Simulation summary

r2SCAN run on B2 NiMn (space group Pm-3m) finished: mean atomic volume = 12.4 Å3/atom; vs experiment: volume 13.23 Å³/atom (diffraction)
rSCAN run on orthorhombic scandium tantalate (space group Cmmm, No. 65), +2% axial strain along [010] at fixed cross-section finished: E_strain = 4.092 meV atom⁻¹, axial stress under uniaxial loading (tensile positive) = 5.910 GPa
WC run on orthorhombic Cd3STe2 (space group Imm2, No. 44), -2% isotropic strain within the (001) plane finished: E_strain = 2.989 meV atom⁻¹, average in-plane stress (σxx + σyy)/2 (tensile > 0) = -0.804 GPa
SevenNet-l3i5 (machine-learned potential) run on cubic AgF6Rb2Ru (space group Fm-3m, No. 225) finished: ΔEf = -2.04 eV/atom
HSE06 run on monoclinic NbO10Ta3 (space group Cm, No. 8), +0.8% isotropic strain within the (001) plane finished: calculated minimum direct band gap = 3.285 eV, E_strain = 2.794 meV atom⁻¹, average in-plane stress (σxx + σyy)/2 (tensile > 0) = 4.294 GPa
HSE12s run on orthorhombic Co2Mo3Ni2Ta (space group Fmm2, No. 42) finished: mean atomic volume = 12.9 Å3/atom
vdW-DF2 run on tetragonal Co2NiW (space group I4/mmm, No. 139), under 5 GPa finished: near-Fermi-level density of states (DOS, window half-width ≈ 0.4 eV) = 0.995 states/eV per atom, maximum local spin moment = 0.486 Bohr magnetons
vdW-DF2 run on chalcopyrite AgAlS2 (space group I-42d) finished: calculated energy band gap = 1.66 eV; vs experiment: band gap 3.13 eV (single crystal, room-temperature gap)
HSE06 run on tetragonal Au2Si2U (space group I4/mmm, No. 139) finished: magnetic moment = 0.00 μ_B/atom
rVV10 run on monoclinic C2H6Se6 (space group P21/c, No. 14) finished: directionally averaged hole effective mass (harmonic mean) = 1.720 mₑ
PET-OMat-S (machine-learned potential) run on cubic InNb3 (space group Pm-3n, No. 223) finished: mean atomic volume = 19.0 Å3/atom; vs experiment: volume 18.64 Å³/atom (diffraction)
PET-OMat-S (machine-learned potential) run on trigonal Gd2S2Te (space group P-3m1, No. 164) finished: shear modulus (VRH average) = 21.21 GPa, Hill Young's modulus EH = 56.47 GPa, single-crystal elastic constant C11 = 81.31 GPa, single-crystal elastic constant C12 = 46.83 GPa, single-crystal elastic constant C13 = 41.92 GPa, single-crystal elastic constant C33 = 77.74 GPa
PET-OMat-S (machine-learned potential) run on rhombohedral C2Ge2Si3 (space group R3m, No. 160) finished: mean atomic volume = 15.2 Å3/atom
r2SCAN run on monoclinic Ag2SSe5Ta2 (space group Cm, No. 8), uniaxial strain ε = -1% along [010] finished: near-Fermi-level density of states (DOS, window half-width ≈ 0.2 eV) = 0.036 states/eV per atom, E_strain = 0.968 meV atom⁻¹, axial stress under uniaxial loading (tensile positive) = -1.409 GPa
r²SCAN+D3(BJ) run on BaB2PbO6 (space group R-3) finished: calculated energy band gap = 2.64 eV
rev-vdW-DF2 run on Mo2SSe3 (space group P3m1) finished: shear modulus (VRH average) = 36.80 GPa, Hill Young's modulus EH = 89.21 GPa, single-crystal elastic constant C11 = 187.8 GPa, single-crystal elastic constant C12 = 44.77 GPa, single-crystal elastic constant C13 = 11.94 GPa